DFT results

According to GFN1-xTB (tight binding), orthorhombic ordered GaP0.5As0.5 (space group Pmn2_1) (-1% biaxial strain parallel to (001)) has a volume of 23.0 Å³/atom.
As measured, unstrained RbSO2F (P21/m) has a volume of 19.46 Å³/atom (diffraction). According to DFT-PBEsol, monoclinic rubidium fluorosulfite (RbSO2F) (space group P2_1/m) (+2% biaxial strain parallel to (001)) has a volume of 19.7 Å³/atom.
In the lab, unstrained GeO2 (P42/mnm) shows a volume of 9.23 Å³/atom (diffraction). At the DFT-r2SCAN level, tetragonal germania (+3% biaxial strain parallel to (001)) shows a volume of 9.8 Å³/atom.
At the MACE-MPA-0 (machine-learned potential) level, Zr2GeO6 (space group P-3m1) shows a volume of 10.7 Å³/atom.
Experiment gives CaGa2Al2 (I4/mmm) a volume of 20.16 Å³/atom (diffraction). According to DFT-PBE, orthorhombic CaGa2Al2 (space group Imm2) has a volume of 21.0 Å³/atom.
At the DFT-PBE level, orthorhombic NbMo (space group Cmmm) (-1% biaxial strain parallel to (001)) shows a volume of 16.6 Å³/atom.
At the DFT (LDA) level, trigonal ordered Sn0.25Ge0.75 (space group P3m1) shows a volume of 25.0 Å³/atom.
At the DFT-r2SCAN level, Mn6PtNiN2 (space group P4/mmm) shows a volume of 10.2 Å³/atom.
At the GFN1-xTB (tight binding) level, rhombohedral ordered CoGe0.25Si0.75 (space group R3) (-0.75% biaxial strain parallel to (0001)) shows a volume of 11.5 Å³/atom.
At the SevenNet-l3i5 (machine-learned potential) level, rhombohedral ordered ScIn0.5Ga0.5O3 (space group R3) (-1.2% biaxial strain parallel to (0001)) shows a volume of 11.7 Å³/atom.
According to DFT (LDA), rhombohedral Li4AgCl5 (space group R-3m) (uniaxial [11-20] strain of +2%) has a volume of 16.6 Å³/atom.
At the DFT-PBEsol level, CuPt-ordered In0.5Ga0.5Sb (space group R3m) shows a volume of 31.6 Å³/atom.
According to PBE+U, orthorhombic CaTi2Mn2O9 (space group Pmmn) has a volume of 12.5 Å³/atom.
Experiment gives Lu2O3 (I213) a volume of 13.94 Å³/atom (diffraction). According to DFT-PBEsol, hexagonal lutetia (Lu2O3) (space group P6/mmm) has a volume of 16.6 Å³/atom.
At the PET-OMat-S (machine-learned potential) level, Fe3PtNi2 (space group C2/m) (+1% biaxial strain in the (001) plane) shows a volume of 12.3 Å³/atom.
At the rev-vdW-DF2 level, ScGe2SbTe5 (space group P3m1) (+1% uniaxial strain along [1-100]) shows a volume of 29.3 Å³/atom.